Simulation summary

Q: What does MACE-MPA-0 (machine-learned potential) give for indium scandium yttrium antimonide (InScY<sub>4</sub>Sb<sub>6</sub>) (space group Cm, No. 8)?
A: The compression modulus is 45 GPa.

Task: estimate the DFT-PBEsol result for SrPd2P4 (space group I4/mmm).
Answer: elastic modulus C<sub>33</sub> 153.6 GPa, elastic modulus C<sub>44</sub> 27.80 GPa, ν<sub>VRH</sub> 0.348, aggregate compressional wave velocity V<sub>P</sub> 5.363 km s⁻¹, transverse sound velocity v<sub>t</sub> of the polycrystalline aggregate 2.586 km s⁻¹ and θ<sub>D</sub>^el 324.5 K

Task: estimate the DFT-r2SCAN result for Pb2CdS3 (space group Immm) (+1.5% biaxial strain in the (001) plane).
Answer: calculated smallest direct gap 1.530 eV

Task: estimate the optB88-vdW result for LiZn2GaS4 (space group I-42m).
Answer: elastic modulus C<sub>13</sub> 46.24 GPa, elastic modulus C<sub>33</sub> 79.52 GPa, elastic modulus C<sub>44</sub> 37.32 GPa, ν<sub>VRH</sub> 0.294, aggregate compressional wave velocity V<sub>P</sub> 5.329 km s⁻¹ and transverse sound velocity v<sub>t</sub> of the polycrystalline aggregate 2.879 km s⁻¹

Task: estimate the B3LYP result for titanium platinum oxide (TiPt<sub>2</sub>O<sub>6</sub>) (space group P-31m, No. 162) (using the HfPt<sub>2</sub>O<sub>6</sub> cell parameters).
Answer: calculated VBM–CBM gap 2.40 eV

Task: estimate the DFT-r2SCAN result for ZnCu<sub>2</sub>SiSe<sub>2</sub>Te<sub>2</sub> (space group Fmm2, No. 42).
Answer: reciprocal of the direction-averaged inverse hole effective mass 0.237 m0

Q: What does GFN1-xTB (tight binding) give for MgTi2O4 (space group Fd-3m)?
A: The calculated VBM–CBM gap is 0.00 eV.

Task: estimate the r2SCAN+SOC result for ordered BaRh<sub>2</sub>GeAs<sub>0.5</sub>P<sub>0.5</sub> (space group Amm2, No. 38).
Answer: N(E) within ~0.4 eV of E<sub>F</sub> 0.442 states/eV per atom and mixing energy relative to BaRh<sub>2</sub>GeP and BaRh<sub>2</sub>GeAs in the I4mm structure 1.587 meV atom⁻¹

Q: What does SevenNet-0 (machine-learned potential) give for Ba3Ca (space group P-6m2)?
A: The lowest optical-branch frequency at the BZ center (negative for an imaginary mode) is 23.25 cm⁻¹.

Q: What does optB88-vdW give for Ba2TeI2 (space group R-3m)?
A: The lowest optical-branch frequency at the BZ center (negative for an imaginary mode) is 40.26 cm⁻¹.

Q: What does MACE-MPA-0 (machine-learned potential) give for the Ca-Mg-Ga-Al compound CaMgGa<sub>2</sub>Al (space group I-4m2, No. 119)?
A: The Voigt–Reuss–Hill shear modulus is 28.92 GPa, the Young's modulus (Voigt–Reuss–Hill average) is 72.48 GPa, the elastic modulus C<sub>11</sub> is 79.99 GPa, the elastic modulus C<sub>12</sub> is 31.00 GPa, the elastic modulus C<sub>13</sub> is 31.80 GPa and the elastic modulus C<sub>33</sub> is 92.29 GPa.

Task: estimate the DFT-PBEsol result for rhombohedral BaTiO3 (space group R3m) (-0.8% uniaxial strain along [1-100]).
Answer: cell volume per atom 12.6 A^3/atom
As measured, unstrained BaTiO3 (R3m) has a volume of 12.85 Å³/atom (diffraction).

Task: estimate the HSE12s result for the Sc-Cd compound ScCd<sub>2</sub> (space group P6/mmm, No. 191).
Answer: elastic modulus C<sub>13</sub> 36.82 GPa, elastic modulus C<sub>33</sub> 97.76 GPa, elastic modulus C<sub>44</sub> 32.76 GPa, ν<sub>VRH</sub> 0.258, aggregate compressional wave velocity V<sub>P</sub> 4.142 km s⁻¹ and transverse sound velocity v<sub>t</sub> of the polycrystalline aggregate 2.366 km s⁻¹

Q: What does DFT-HSE06 give for silver zinc indium selenide (AgZn<sub>2</sub>InSe<sub>4</sub>) (space group I-42m, No. 121) (biaxially strained by -1.5% in the (001) plane)?
A: The ε<sub>⊥</sub> (normal to the (001) plane) is 1.873 %.

Task: estimate the DFT (LDA) result for the La-Au-Pd compound LaAu<sub>4</sub>Pd (space group F-43m, No. 216).
Answer: calculated VBM–CBM gap 0.00 eV

Q: What does PBEsol+DMFT give for the Pt-Ni compound PtNi<sub>5</sub> (space group P-6m2, No. 187)?
A: The maximum long-time d-shell magnetic moment in the paramagnetic phase is 0.449 μB, the maximum instantaneous local moment of a d shell is 1.052 μB and the m*/m<sub>band</sub> is 2.490.

Task: estimate the PET-OMat-S (machine-learned potential) result for HfTi2GaB (space group P4/mmm).
Answer: compression modulus 129 GPa

Q: What does DD-r2SCANH give for B3 MgO?
A: The calculated smallest direct gap is 7.284 eV.
When MgO (Fm-3m) is measured, the band gap is 7.8 eV.

Task: estimate the DFT-HSE06 result for Ge<sub>2</sub>SnS<sub>2</sub>Te (space group Cm, No. 8).
Answer: calculated VBM–CBM gap 0.58 eV

Task: estimate the DFT-PBEsol result for GeSe<sub>2</sub> (space group P-3m1, No. 164).
Answer: highest Γ-point phonon frequency of the simulation cell 275.3 cm⁻¹

Q: What does PET-OMat-S+D3(BJ) (machine-learned potential) give for sodium tin antimonide (NaSnSb) (space group R3m, No. 160)?
A: The compression modulus is 26 GPa.

Task: estimate the DFT-HSE06 result for InAl<sub>2</sub>B<sub>2</sub>As<sub>5</sub> (space group Cm, No. 8).
Answer: calculated VBM–CBM gap 0.98 eV

Task: estimate the DFT-PBEsol result for lithium iridium telluride (LiIrTe<sub>2</sub>) (space group P-3m1, No. 164) (strained +6.75% in shear between [11-20] and [1-100]) (remark: without LO-TO splitting).
Answer: top zone-centre optical mode 311 cm⁻¹

Task: estimate the DFT-r2SCAN result for BaPtAu4 (space group Cmmm).
Answer: ΔE<sub>f</sub> -0.55 eV/atom